## orthorhombic ScPdAl [Pnma]
DFT-r2SCAN results
Im ε_inter at ħω = 0.5 eV: 48
Im ε_inter at ħω = 0.75 eV: 44
Im ε_inter at ħω = 1 eV: 41
Im ε_inter at ħω = 1.25 eV: 30
Im ε_inter at ħω = 1.5 eV: 26
Im ε_inter at ħω = 2 eV: 21

## orthorhombic Ca3Pt2P3 [Cmcm]
DFT-r2SCAN results
interband ε_2 averaged over 800–2500 nm: 10

## tetragonal ZnGa5Sn [P4/mmm]
DFT-r2SCAN results
zinc electric field gradient (V_zz): -0.63 ×10²¹ V/m²
η_Q(Zn): 0.00
Zn NQCC (absolute value): 1.86 MHz
highest pure quadrupole resonance frequency of zinc: 0.557 MHz
tin electric field gradient (V_zz): -2.23 ×10²¹ V/m²
η_Q(Sn): 0.00

## monoclinic KMgScTe3 [P21/m]
r2SCAN+rVV10 results
number of electrons in occupied 3p states per K atom: 6.0
mean energy of the filled potassium 3p states measured from the valence band edge: -14.03 eV
number of electrons in occupied 3d states per Sc atom: 1.6
mean energy of the filled scandium 3d states measured from the valence band edge: -1.88 eV
number of electrons in occupied 5s states per Te atom: 1.8
mean energy of the filled tellurium 5s states measured from the valence band edge: -10.42 eV

## monoclinic Mg13Ir [C2/m]
DFT-r2SCAN results
remark: metallic, and in good metals electrons carry most of the heat
Pugh ratio (K/G): 1.56
speed of longitudinal sound waves: 5.61 km s⁻¹
S-wave velocity V_S: 3.29 km s⁻¹
Debye velocity: 3.65 km s⁻¹
Debye temperature θ_D: 394 K
κ_L,min: 0.89 W/mK

## tetragonal La2Ta2O5Se2 [I4/mmm]
DFT-r2SCAN results
average QTAIM charge of La: 1.91 e
average QTAIM charge of Ta: 2.58 e
average QTAIM charge of O: -1.30 e
average QTAIM charge of Se: -1.24 e

## tetragonal BaZn2Ga2 [I4/mmm]
DFT-r2SCAN results
mean atomic volume: 22 Å3/atom

## ZrAl8C7 [R-3m]
DFT-r2SCAN results
zirconium electric field gradient (V_zz): 0.67 ×10²¹ V/m²
η_Q(Zr): 0.00
Zr NQCC (absolute value): 2.83 MHz
highest pure quadrupole resonance frequency of zirconium: 0.850 MHz

## orthorhombic Sr2MgIr2Ga [Ibam]
DFT-r2SCAN results
absorption cross section per particle volume (C_abs/V) for a small sphere immersed in water, 400 to 700 nm: 17 μm²/μm³
absorption cross section per particle volume (C_abs/V) for a small sphere immersed in water, 700 to 1350 nm: 5.4 μm²/μm³

## tetragonal MgPd6Ag2 [P42/mnm]
DFT-r2SCAN results
Im ε_inter at ħω = 3 eV: 9.6
Im ε_inter at ħω = 5 eV: 4.9

## monoclinic K2CaCeSe4 [P2/m]
r2SCAN+rVV10 results
number of electrons in occupied 3p states per K atom: 6.0
mean energy of the filled potassium 3p states measured from the valence band edge: -12.91 eV
number of electrons in occupied 5d states per Ce atom: 2.1
number of electrons in occupied 4f states per Ce atom: 1.0
mean energy of the filled cerium 4f states measured from the valence band edge: -0.62 eV
number of electrons in occupied 4p states per Se atom: 4.9

## monoclinic Mo2N3 [Cm]
DFT-r2SCAN results
real part ε_1 of the complex permittivity for 633 nm light: 18
imaginary part of the relative permittivity at 633 nm: 15

## trigonal Sc3Ru2Ir [P-3m1]
DFT-r2SCAN results
ρλ figure of merit along the worst transport axis: 9.02 ×10⁻¹⁶ Ω m²

## tetragonal BaPd4In2 [I4/mcm]
DFT-r2SCAN results
number of electrons in occupied 5p states per In atom: 2.1
In 5p-band center vs. E_F (occupied states): -2.90 eV

## Ca5(PO4)3F [P63/m]
DFT-r2SCAN results
Pugh ratio (K/G): 2.12
speed of longitudinal sound waves: 6.93 km s⁻¹
S-wave velocity V_S: 3.73 km s⁻¹
Debye velocity: 4.16 km s⁻¹
Debye temperature θ_D: 535 K
κ_L,min: 1.5 W/mK
observed: longitudinal speed of sound 6.8 km/s (fluorapatite, isotropic polycrystalline average), transverse speed of sound 3.81 km/s (fluorapatite, isotropic polycrystalline average), Debye temperature 550 K (calorimetric, low-temperature heat capacity)

## monoclinic K2La2O(BO3)2 [P21/c]
DFT-r2SCAN results
average QTAIM charge of K: 0.85 e
average QTAIM charge of La: 2.19 e
average QTAIM charge of B: 2.39 e
average QTAIM charge of O: -1.55 e